Calculated properties

| compound | space group | case | experiment | theory | Curie temperature by the fit to orders in HSE06 [K] |
|---|---|---|---|---|---|
| Cu3CaGe4O12 | No. 204 | transition: Curie | Curie temperature = 11.9 K (give or take 0.6, by Kouvel–Fisher analysis of magnetisation, on a polycrystal) | HSE06 fit to orders, Monte Carlo | 5 |
| SnVO4 (tin vanadium oxide) | No. 65 | transition: Curie | - | HSE06 fit to orders, Monte Carlo | 7 |